Calculated properties

With r²SCANh, we obtain for triclinic Sn5Zn5MnSiSb3As9 (#1) an E_form of -0.2 eV atom⁻¹.
Calculations on Ta2MnAl3 (P63/mmc) with r2SCAN yield an E_form of -0.4 eV atom⁻¹.
Calculations on rhombohedral CoLa2LiO6 (#148) with r²SCAN+U yield an E_form of -2.6 eV atom⁻¹.
With r2SCAN, we obtain for trigonal SnIn5Cu2Ni (#156) an E_form of -0.1 eV atom⁻¹.
With revTPSS, we obtain for B2 CuPd an E_form of -0.1 eV atom⁻¹. In experiments on CuPd (Pm-3m), the formation enthalpy is -25.3 kJ/mol.
With HSE06+D3, we obtain for orthorhombic SnPb2O4 (#55) an E_form of -1.4 eV atom⁻¹.
With r2SCAN, we obtain for cubic Be3Cu2Ni2Si (#224) an E_form of -0.3 eV atom⁻¹.
Calculations on rhombohedral HfNa8O6 (#148) with r2SCAN yield an E_form of -1.9 eV atom⁻¹.
With r²SCAN+rVV10, we obtain for NbSe2 (P63/mmc) an E_form of -1.0 eV atom⁻¹.
Calculations on NaSi2N3 (Imm2) with r²SCAN+rVV10 yield an E_form of -1.2 eV atom⁻¹.
Calculations on Na2(BH4)Cl (I41/a) with r²SCAN+rVV10 yield an E_form of -0.8 eV atom⁻¹.
Calculations on triclinic V6Fe5MgO24 (#1) with r²SCAN+U yield an E_form of -2.1 eV atom⁻¹.
Calculations on trigonal Sr2SF2 (#164) with r²SCAN+rVV10 yield an E_form of -3.5 eV atom⁻¹.
Calculations on monoclinic ZrZnK2Se3S (#8) with r²SCAN+rVV10 yield an E_form of -1.4 eV atom⁻¹.
With r²SCAN+rVV10, we obtain for trigonal GeSiTe3 (#162) an E_form of -0.1 eV atom⁻¹.
With r²SCAN+U, we obtain for triclinic VMnCuO4 (#2) an E_form of -1.9 eV atom⁻¹.
Calculations on trigonal AgY4Na3Se6S2 (#156) with r2SCAN yield an E_form of -1.9 eV atom⁻¹.
Calculations on orthorhombic BiY4S2 (#63) with r²SCAN+rVV10 yield an E_form of -1.7 eV atom⁻¹.
With r2SCAN, we obtain for Y3Ni13Ru2 (Cmmm) an E_form of -0.2 eV atom⁻¹.
Calculations on monoclinic U3V2O23Se3 (#5) with r²SCAN+D4 yield an E_form of -2.1 eV atom⁻¹.
With r²SCAN+U, we obtain for rhombohedral Ti8BaNa6O20 (#148) an E_form of -3.0 eV atom⁻¹.
Calculations on tetragonal WFe2MgSr6O14 (#75) with r²SCAN+U yield an E_form of -2.7 eV atom⁻¹.
Calculations on orthorhombic Be4PoSe3 (#31) with r²SCAN+rVV10 yield an E_form of -0.7 eV atom⁻¹.
With PBEsol, we obtain for Li6CdZn5V5SbO24 (P1) an E_form of -2.0 eV atom⁻¹.